crystal & space group & case & expt. & functional & remark & result \\
\hline
rock salt cadmium(II) sulfide & - & - & CdS (P63mc): Young's modulus 45 GPa, Poisson's ratio 0.38, longitudinal speed of sound 4.5 km/s (single crystal, 300 K, piezoelectrically active mode); CdS (hexagonal, P63mc): shear modulus 15 GPa (polycrystal, 293 K) & PBE+D3(BJ) & - & G$_{VRH}$ 37.69 GPa; Hill Young's modulus E$_{H}$ 97.22 GPa; total energy per atom referenced to the wurtzite (B4) structure 47.39 meV/atom; Voigt-Reuss-Hill Poisson ratio ν$_{VRH}$ 0.290; longitudinal sound speed in the polycrystalline material 4.648 km/s \\
tetragonal Ge$_{3}$Si & P-4m2 & ε$_{biax}$ = +1.5% in the (001) plane & - & DFT (PBEsol) & - & G$_{VRH}$ 51.87 GPa; Hill Young's modulus E$_{H}$ 124.2 GPa; second-order elastic constant C$_{11}$ 141.8 GPa; second-order elastic constant C$_{12}$ 18.92 GPa; second-order elastic constant C$_{13}$ 45.04 GPa; second-order elastic constant C$_{33}$ 114.4 GPa \\
half-Heusler ScAuSn & F-43m & - & - & DFT (PBEsol) & - & G$_{VRH}$ 49.27 GPa; Hill Young's modulus E$_{H}$ 127.3 GPa; second-order elastic constant C$_{11}$ 150.6 GPa; second-order elastic constant C$_{12}$ 77.59 GPa; second-order elastic constant C$_{44}$ 60.25 GPa; Voigt-Reuss-Hill Poisson ratio ν$_{VRH}$ 0.292 \\
rock salt calcium sulphide & Fm-3m & at a pressure of 1 GPa & - & DFT (PBEsol) & - & G$_{VRH}$ 43.60 GPa; Hill Young's modulus E$_{H}$ 107.2 GPa; second-order elastic constant C$_{11}$ 149.6 GPa; second-order elastic constant C$_{12}$ 24.13 GPa; second-order elastic constant C$_{44}$ 34.06 GPa \\
cubic Cs$_{4}$I$_{3}$Cl & Im-3m & - & - & DFT (PBEsol) & - & G$_{VRH}$ 8.26 GPa; Hill Young's modulus E$_{H}$ 20.59 GPa; highest Gamma-point phonon wavenumber of the calculated cell 78.26 cm⁻¹; Voigt-Reuss-Hill Poisson ratio ν$_{VRH}$ 0.246; longitudinal sound speed in the polycrystalline material 2.323 km/s; isotropic aggregate V$_{S}$ 1.348 km/s \\
NbZn2 & Fd-3m & - & - & PET-MAD-S 1.6 (machine-learned potential) & - & G$_{VRH}$ 73.79 GPa; Hill Young's modulus E$_{H}$ 188.1 GPa; second-order elastic constant C$_{11}$ 277.0 GPa; second-order elastic constant C$_{12}$ 70.12 GPa; second-order elastic constant C$_{44}$ 58.71 GPa; Voigt-Reuss-Hill Poisson ratio ν$_{VRH}$ 0.275 \\
tetragonal Ru$_{2}$GeTa & P4/mmm & - & - & MACE-MPA-0 (machine-learned potential) & doubtful: the cell is unstable against strain in DFT & G$_{VRH}$ 73.36 GPa; Hill Young's modulus E$_{H}$ 200.5 GPa; second-order elastic constant C$_{11}$ 282.2 GPa; second-order elastic constant C$_{12}$ 203.9 GPa; second-order elastic constant C$_{13}$ 237.0 GPa; second-order elastic constant C$_{33}$ 388.5 GPa \\
tetragonal hafnium silicon selenide & P4/nmm & - & - & PET-OMAD-S (machine-learned potential) & - & G$_{VRH}$ 74.97 GPa; Hill Young's modulus E$_{H}$ 184.8 GPa; second-order elastic constant C$_{11}$ 212.3 GPa; second-order elastic constant C$_{12}$ 84.12 GPa; second-order elastic constant C$_{13}$ 77.95 GPa; second-order elastic constant C$_{33}$ 148.2 GPa \\
rhombohedral AlBN$_{2}$ & R3m & ε$_{biax}$ = -1.6% in the (0001) plane & - & DFT (PBEsol) & - & G$_{VRH}$ 152.0 GPa; Hill Young's modulus E$_{H}$ 386.0 GPa; second-order elastic constant C$_{11}$ 500.5 GPa; second-order elastic constant C$_{12}$ 184.2 GPa; second-order elastic constant C$_{13}$ 110.0 GPa \\
orthorhombic Zr$_{3}$TiO$_{8}$ & C222 & - & - & PET-OMAD-S (machine-learned potential) & - & G$_{VRH}$ 36.21 GPa; Hill Young's modulus E$_{H}$ 101.8 GPa; highest Gamma-point phonon wavenumber of the calculated cell 797.9 cm⁻¹; mixing enthalpy with respect to I41/amd TiO$_{2}$ and I41/amd ZrO$_{2}$ 19.44 meV/atom; Voigt-Reuss-Hill Poisson ratio ν$_{VRH}$ 0.406; longitudinal sound speed in the polycrystalline material 7.021 km/s \\
K3Na5S4 & P-43m & - & - & DFT (PBEsol) & doubtful: the cell is unstable against strain in DFT & G$_{VRH}$ 7.22 GPa; Hill Young's modulus E$_{H}$ 19.76 GPa; Voigt-Reuss-Hill Poisson ratio ν$_{VRH}$ 0.369; longitudinal sound speed in the polycrystalline material 4.325 km/s; isotropic aggregate V$_{S}$ 1.969 km/s; θ$_{D}$ from the mean sound velocity 220.8 K \\
trigonal Hg$_{2}$ZnS$_{3}$ & P3m1 & - & - & DFT (PBEsol) & - & G$_{VRH}$ 19.09 GPa; Hill Young's modulus E$_{H}$ 52.07 GPa; second-order elastic constant C$_{11}$ 89.42 GPa; second-order elastic constant C$_{12}$ 47.28 GPa; second-order elastic constant C$_{13}$ 48.01 GPa; second-order elastic constant C$_{33}$ 112.7 GPa \\
sphalerite (zinc(II) sulfide) & - & - & shear modulus 33 GPa (cubic, polycrystal, 293 K), Young's modulus 74 GPa (polycrystal, standard CVD), C11 98.1 GPa (zinc blende), C12 65 GPa (sphalerite, single crystal, 298 K), C44 46.1 GPa (cubic, 293 K), Poisson's ratio 0.31 (cubic, polycrystal, 293 K) & DFT (PBEsol) & - & G$_{VRH}$ 34.34 GPa; Hill Young's modulus E$_{H}$ 89.92 GPa; second-order elastic constant C$_{11}$ 106.0 GPa; second-order elastic constant C$_{12}$ 64.87 GPa; second-order elastic constant C$_{44}$ 48.37 GPa; Voigt-Reuss-Hill Poisson ratio ν$_{VRH}$ 0.309 \\
hexagonal HfNb$_{3}$B$_{8}$ & P6/mmm & - & - & PET-OMAD-S (machine-learned potential) & - & G$_{VRH}$ 192.4 GPa; Hill Young's modulus E$_{H}$ 461.3 GPa; second-order elastic constant C$_{11}$ 544.9 GPa; second-order elastic constant C$_{12}$ 90.61 GPa; second-order elastic constant C$_{13}$ 176.8 GPa; second-order elastic constant C$_{33}$ 341.6 GPa \\
NaCl-type tin monophosphide & - & - & - & PET-OMat-S (machine-learned potential) & - & G$_{VRH}$ 40.99 GPa; Hill Young's modulus E$_{H}$ 101.8 GPa; second-order elastic constant C$_{11}$ 148.8 GPa; second-order elastic constant C$_{12}$ 24.43 GPa; second-order elastic constant C$_{44}$ 30.82 GPa; Voigt-Reuss-Hill Poisson ratio ν$_{VRH}$ 0.242 \\
rock salt sodium fluoride & - & - & shear modulus 31 GPa (cubic, polycrystal, 293 K), Young's modulus 76 GPa, C11 96.3 GPa (single crystal, 300 K), C12 23.8 GPa (NaCl type, single crystal, 300 K, adiabatic), C44 28.2 GPa (NaCl type, single crystal, 298 K), Poisson's ratio 0.24 & DFT (PBE) & - & G$_{VRH}$ 30.09 GPa; Hill Young's modulus E$_{H}$ 74.11 GPa; second-order elastic constant C$_{11}$ 93.92 GPa; second-order elastic constant C$_{12}$ 22.02 GPa; second-order elastic constant C$_{44}$ 26.72 GPa; Voigt-Reuss-Hill Poisson ratio ν$_{VRH}$ 0.231 \\